{"compound": "VBaO2S", "space_group": "Pmm2", "system": "uniaxial strain ε = +0.75% along [010]", "method": "rev-vdW-DF2", "electronic DOS in a window of about ±0.2 eV centered on the Fermi energy [states/eV per atom]": 0.420, "degree of spin polarisation around EF [%]": 75.76, "maximum spin magnetic moment on a single atom [μB]": 0.730}
{"compound": "Ga4NSb3", "space_group": "P-4m2", "system": "on the lattice of In4NSb3", "method": "LDA", "calculated band-gap energy [eV]": 0.00}
{"compound": "SnHfZn2O6", "space_group": "R3", "method": "MACE-MPA-0 (machine-learned potential)", "Hill-averaged shear modulus GH [GPa]": 78.88, "E_VRH [GPa]": 197.1, "single-crystal elastic constant C11 [GPa]": 277.0, "single-crystal elastic constant C12 [GPa]": 107.3, "single-crystal elastic constant C13 [GPa]": 70.16, "single-crystal elastic constant C33 [GPa]": 173.8}
{"compound": "osbornite (TiN)", "system": "(001)-plane biaxial strain: -1.5%", "method": "r²SCAN", "average volume per atom [Å^3/atom]": 9.3, "expt.": "unstrained TiN (Fm-3m): volume = 9.51 Å³/atom (diffraction)"}
{"compound": "MnPt2Se3", "space_group": "P-3m1", "method": "LDA", "heat of formation [eV atom⁻¹]": -0.15}
{"compound": "GaNi3Nb2", "space_group": "P63/mmc", "method": "GGA-PBE", "lattice constant a [Å]": 4.917, "c lattice constant [Å]": 7.786}
{"compound": "ordered GaSe0.75S0.25", "space_group": "P3m1", "method": "PET-OMAD-S+D3(BJ) (machine-learned potential)", "heat of formation [eV atom⁻¹]": -0.56}
{"compound": "WSeS", "space_group": "P-6m2", "system": "uniaxial strain ε = -2.25% along [11-20]", "method": "PBE0@PBE", "calculated band-gap energy [eV]": 1.61, "expt.": "WSeS (P3m1): optical gap = 1.84 eV (film, 1 layer, photoluminescence band centre)"}
{"compound": "NbW4", "space_group": "C2/m", "method": "PET-MAD-S 1.6 (machine-learned potential)", "Hill-averaged shear modulus GH [GPa]": 107.4, "E_VRH [GPa]": 274.9}
{"compound": "PtTi3Si4", "space_group": "Pm", "system": "uniaxial strain ε = -4.5% along [001]", "method": "RPBE", "calculated band-gap energy [eV]": 0.00}
{"compound": "PdCoFe2", "space_group": "I4/mmm", "method": "GGA-PBE", "net magnetic moment μ [μ_B/atom]": 1.85}
{"compound": "Pb2PtLi6", "space_group": "P-62m", "method": "MACE-MPA-0 (machine-learned potential)", "incompressibility [GPa]": 30}